Simulation summary

Crystal, Space group, Case, Functional, Remark, Result, experiment
Hf3PtS2Se6, P2/m, -0.5% uniaxial strain along [010], r2SCAN50, -, calculated E_gap 3.07 eV, -
TaB, Cmcm, +1% biaxial strain in the (001) plane, SOGGA, -, DOS near EF (about ±0.2 eV) 0.213 states/eV per atom; ⟨vF⟩ 6.684 10⁵ m/s; energy difference ΔE with respect to the unstrained lattice 4.303 meV atom⁻¹; mean in-plane stress σ∥ (positive = tensile) 6.215 GPa, -
C10H8Cl2CuI2N2, P-1, +0.5% uniaxial strain along [100], HSEsol, doubtful, directionally averaged hole effective mass (harmonic mean) 1.525 m_e, -
ZrCo2In, Fm-3m, -, DFT-r2SCAN, -, formation enthalpy -0.28 eV/atom, -
Sr2SnO4, P4_2/ncm, "(001) biaxial strain, ε = +2.4%", DFT-PBEsol, -, calculated E_gap 2.59 eV, "unstrained Sr2SnO4 (Cmce): optical gap = 4.6 eV (roughly, at an unstated temperature, by optical absorption)"
ScNiO3, Pnma, moments aligned ferromagnetically, DFT-r2SCAN, -, formation enthalpy -2.47 eV/atom, -
C8H6F3NO, P-1, P = 1.5 GPa, r2SCAN+D3(BJ), -, calculated E_gap 3.55 eV, -
Cd2HgSeTe2, Imm2, -, PET-MAD-S 1.6 (machine-learned potential), -, mean atomic volume 26.8 Å³ per atom, -
1T-SiTe2, -, -1.5% [11-20] uniaxial strain, r2SCAN+D3(BJ), -, unit-cell parameter a 3.792 Å; unit-cell edge length c 6.745 Å; D_calc 5.671 g/cm3; average nearest-neighbor distance 2.700 Å; shortest Si nearest-neighbour distance 2.700 Å; longest Si bond length in the first coordination shell 2.718 Å, unstrained SiTe2 (phase not stated): density = 4.39 g/cm³
Cs2LiCrBr6, P-3m1, FM configuration, DFT-r2SCAN, -, highest spin magnetic moment among all atomic sites 2.936 Bohr magnetons, -
AuIn2, Fm-3m, -, PET-OMAD-S (machine-learned potential), -, modulus of rigidity (Hill average) 15.24 GPa; VRH Young's modulus 42.53 GPa; C11 85.29 GPa; C12 58.81 GPa; C44 16.75 GPa; isotropic Poisson ratio (VRH) 0.395, -
BaAu2GeS2Se2, P2_12_12, -, DFT-HSE06, -, calculated minimum vertical band gap 1.715 eV, -